At the LDA level, Ba2LaFe3O9 in P-3m1 (-2% uniaxial strain along [11-20]) shows an atomic volume of 11.1 A^3/atom.

According to PBE, AlYO3 in Imma, orthorhombic has an atomic volume of 10.4 A^3/atom. In the lab, AlYO3 (P63/mmc) shows a volume of 12.34 Å³/atom (diffraction).